Computed values

Experimentally, HfAl2 (P63/mmc) has a = 5.25, c = 8.68 Å. MS2 gives C14 HfAl2 in P63/mmc a lattice constant a of 5.210 Å and a lattice constant c of 8.636 Å.

Experiment gives PbVO2(SeO3)F (Pbca) a = 8.147, b = 13.026, c = 9.812 Å (293 K, diffraction, on the paper's own axes). RPBE gives PbVO2(SeO3)F in Pbca (remark: it relaxed far from the starting structure) a lattice constant a of 8.548 Å, a lattice constant b of 14.271 Å and a lattice constant c of 10.331 Å.